Task: estimate the PBEsol result for orthorhombic BaSiO3 (under an applied pressure of 1.5 GPa).
Answer: volume 15.4 Å³ per atom

Q: What does PBEsol give for HfTiIr4Zn2 (I-4m2, tetragonal) (under biaxial strain of +1.6% in the (001) plane)?
A: The volume is 14.6 Å³ per atom.

Task: estimate the HSE12s result for TiRu2Al5 (Cm, monoclinic).
Answer: volume 14.8 Å³ per atom

Q: What does r2SCAN give for SnNb2O6 (C2/c, monoclinic)?
A: The volume is 13.0 Å³ per atom.
In experiments on it, the volume is 12.87 Å³/atom (diffraction).

Task: estimate the PBEsol result for CrRh (Pmma, orthorhombic).
Answer: volume 12.5 Å³ per atom

Q: What does HSE06+D3(BJ) give for BaBiTe2F (C2/m, monoclinic)?
A: The volume is 30.2 Å³ per atom.

Task: estimate the r2SCAN result for Sr5N2Se2 (C2/m, monoclinic) (under biaxial strain of +3% in the (001) plane).
Answer: volume 27.6 Å³ per atom

Task: estimate the r2SCAN+D3(BJ) result for ZrSe3 (Cmcm, orthorhombic) (under an applied pressure of 3 GPa).
Answer: volume 22.8 Å³ per atom
Experiment gives ZrSe3 (P21/m) at ambient pressure a volume of 23.89 Å³/atom (diffraction).

Q: What does r2SCAN+D4 give for C4H5BrN2O (P-1, triclinic) (under an applied pressure of 1 GPa)?
A: The volume is 10.2 Å³ per atom.
In experiments on C4H5BrN2O (P-1) at ambient pressure, the volume is 11.53 Å³/atom (293 K, diffraction).

Q: What does PBEsol give for Ba4Zr3Se10 (I4/mmm, tetragonal)?
A: The volume is 29.0 Å³ per atom.

Task: estimate the BEEF-vdW result for C12H6Se6 (C2/c, monoclinic).
Answer: volume 17.4 Å³ per atom
Experiment gives it a volume of 16.01 Å³/atom (295 K, diffraction).

Q: What does r2SCAN give for CaC2 (P42/mnm, tetragonal)?
A: The volume is 17.3 Å³ per atom.
Experiment gives CaC2 (P-1) a volume of 16.32 Å³/atom (diffraction).

Q: What does MACE-MPA-0 (machine-learned potential) give for Cr2FeGaN (P4/mmm, tetragonal)?
A: The volume is 11.0 Å³ per atom.

Task: estimate the PET-OMat-S+D3(BJ) (machine-learned potential) result for half-Heusler YNiBi (F-43m, cubic) (under biaxial strain of +2% in the (001) plane).
Answer: volume 22.6 Å³ per atom

Task: estimate the MACE-MPA-0 (machine-learned potential) result for Tl2BiSbO8 (Immm, orthorhombic).
Answer: volume 14.5 Å³ per atom

Task: estimate the MACE-MPA-0 (machine-learned potential) result for GdHgAsO (P4/nmm, tetragonal).
Answer: volume 19.4 Å³ per atom